Simulation summary

When monoclinic GeSi₂N₄ [Pm, #6] (under an applied pressure of 4.5 GPa) is calculated with PET-OMAD-S (machine-learned potential), the mean atomic volume is 10.9 Å³/atom. We ran PET-MAD-S 1.6 (machine-learned potential) on Ta3AlC2 [P63/mmc] and found that its mean atomic volume is 13.2 Å³/atom. Experimentally, it has a volume of 13.32 Å³/atom (293 K, diffraction). When Ca2Sc2CAs2 [P-6m2] is calculated with DFT (PBEsol), the mean atomic volume is 22.7 Å³/atom. We ran GW (G0W0 from PBEsol) on cubic ordered Sn₀.₇₅Si₀.₂₅C [P4̄3m, #215] ((001) biaxial strain, ε = +1%) and found that its theoretical Eg^dir is 2.143 eV.